First-principles data

Crystal & Symmetry & System & Method & Volume [Å³ per atom] & experiment \\
\hline
CGe$_{2}$Si$_{5}$ & No. 25 & - & GFN1-xTB (tight binding) & 19.2 & - \\
NbSn$_{2}$ & No. 70 & pressurized to 3 GPa & r²SCAN & 21.9 & NbSn2 (Fddd) at ambient pressure: volume = 22.19 Å³/atom (diffraction) \\
hexagonal ZrO & - & pressurized to 10 GPa & mBEEF & 12.3 & ZrO (Fm-3m) at ambient pressure: volume = 12.33 Å³/atom (diffraction) \\
Pd$_{2}$Au$_{8}$InSn & No. 2 & (001) biaxial strain, ε = -0.75% & PBEsol & 17.1 & - \\
TiMoReSe$_{6}$ & No. 8 & - & r2SCAN+rVV10 & 20.8 & - \\
NaCu2VSe4 & P-42m & - & HSE06 & 28.5 & - \\
NbAl$_{6}$ & No. 12 & ε_[001] = -1.6%, uniaxial & PET-OMat-S (machine-learned potential) & 16.6 & - \\
Fe5Co2Pd & I-4m2 & +1% biaxial strain in the (001) plane & PBEsol & 11.8 & - \\